GGA-PBE predicts that cubic NbC has a volume of 11 Å³ per atom. Measurements on NbC (Fm-3m) find a volume of 11.16 Å³/atom (diffraction).